Simulation summary

NiAs-type TiAs (space group P63/mmc), at 6 GPa; optB88-vdW; D(E) averaged from about 0.2 eV below to about 0.2 eV above EF 0.811 states/eV per atom; average band velocity magnitude at EF 2.951 10⁵ m/s
Ge2Si (space group P-3m1), +0.75% biaxial strain parallel to (0001); PBEsol on HSE06 bands + spin-orbit coupling (remark: doubtful); direction-averaged μe at 300 K 709.2 cm2/V·s; directionally averaged electron mobility in the plane of the applied strain at T = 300 K 776.1 cm2/V·s; hole mobility μh at 300 K (averaged over directions) 1723 cm2/V·s; 300 K average hole mobility in the plane of the applied strain 1912 cm2/V·s; out-of-plane hole mobility at 300 K (normal to the strain plane) 1344 cm2/V·s
Fe2LiIO6 (space group R3); HSE (remark: without LO-TO splitting); highest Γ-point phonon frequency 714 cm⁻¹
ScFeF6 (space group R-3), with the lattice vectors of FeAuF6; MACE-MPA-0 (machine-learned potential); min. optical phonon freq. at Γ (imag. as negative) 70.52 cm⁻¹
CdMgPd4Pt4 (space group C2/m); HSE; heat of formation -0.36 eV atom⁻¹
Pb2TlKCl6 (space group R3); mBJ; computed minimum vertical band gap 4.079 eV
Li3AlP2 (space group Ibam); r²SCAN+SOC; heat of formation -0.79 eV atom⁻¹
Zn3AuPd2 (space group P4/mmm), +0.5% biaxial strain parallel to (001); LDA (VWN); D(E) averaged from about 0.2 eV below to about 0.2 eV above EF 0.315 states/eV per atom
Pb2CaSrTeSeS2 (space group Pm); GGA-PBEsol; ε(0) 30.6
Cd4MgSSe4 (space group R3m); PET-OMAD-S (machine-learned potential); stiffness matrix element C44 12.42 GPa; Poisson's ratio (Hill) 0.372; polycrystalline longitudinal sound velocity 3.743 km/s; S-wave velocity of the polycrystalline material 1.690 km/s; θD^el 189.0 K
MgCuAgSiTe4 (space group I-4); GGA-PBEsol; me* 0.09 m₀
Ga2GeTe4 (space group C2/m); GGA-PBEsol; avg. NN distance at the Ga site (6 neighbors) 2.928 angstrom
SnZnCa2 (space group P4/mmm); GGA-PBEsol; heat of formation -0.48 eV atom⁻¹
Sc2AsTe (space group P63/mmc), -1% biaxial strain parallel to (0001); LDA; computed VBM–CBM gap 0.00 eV
Pb2OSe (space group I-42d); WC; mean atomic volume 29.2 Å³ per atom
InCa2CsCl6 (space group R3); HSE06+BSE; binding energy of the lowest Q = 0 exciton 0.820 eV; energy of the first bright exciton 4.165 eV; 589 nm refractive index with excitonic contributions included 1.969
Al2YScN4 (space group P2/m); LDA; heat of formation -1.76 eV atom⁻¹
W3TaHf4Si4 (space group I-42m), -1.5% biaxial strain parallel to (001); MACE-MPA-0 (machine-learned potential); min. optical phonon freq. at Γ (imag. as negative) -69.68 cm⁻¹
Sn4Se2STe (space group Cmmm); SevenNet-l3i5 (machine-learned potential); Hill-averaged shear modulus GH 22.11 GPa; E_VRH 57.47 GPa; Poisson's ratio (Hill) 0.300; polycrystalline longitudinal sound velocity 3.631 km/s; S-wave velocity of the polycrystalline material 1.942 km/s; θD^el 212.5 K
GaWCN (space group P3m1); HSE (remark: doubtful: it includes the strain energy of another functional's geometry); heat of formation 0.22 eV atom⁻¹
Ga3AsSb2 (space group P-3m1); OFR2; heat of formation 0.00 eV atom⁻¹
Al2In3P2As3 (space group R3m), +1% biaxial strain parallel to (0001); GGA-PBEsol; min. optical phonon freq. at Γ (imag. as negative) 35.22 cm⁻¹
In4P2BiSb (space group P3m1); r²SCAN+D3(BJ); computed VBM–CBM gap 0.00 eV
GaPdRuZr (space group I-4m2); rSCAN; mean atomic volume 15.8 Å³ per atom
InAg2Sr (space group F-43m); PET-OMAD-S (machine-learned potential); mean atomic volume 23.1 Å³ per atom
ruthenium sesquisilicide (space group I4/mmm); rev-vdW-DF2; mean atomic volume 13.1 Å³ per atom [lab value: Ru2Si3 (P-4c2): volume 13.47 Å³/atom (diffraction)]
BiLiCa (space group I4/mmm); GGA-PBEsol (remark: without LO-TO splitting); highest Γ-point phonon frequency 295 cm⁻¹
RhRuTa2 (space group Fm-3m); r²SCAN; heat of formation -0.27 eV atom⁻¹
chalcopyrite AgAlS2 (space group I-42d); PBEsol+D3(BJ); ε(0) 8.1
K2Cs2OBr2 (space group I4/mmm); GGA-PBEsol; compression modulus 15 GPa
Sn3WHf2 (space group R-3m); mBEEF; D(E) averaged from about 0.2 eV below to about 0.2 eV above EF 0.926 states/eV per atom
AlCd2NaS4 (space group I-42m), with the lattice vectors of AgCd2AlS4; DD-RSH-CAM; computed VBM–CBM gap 4.10 eV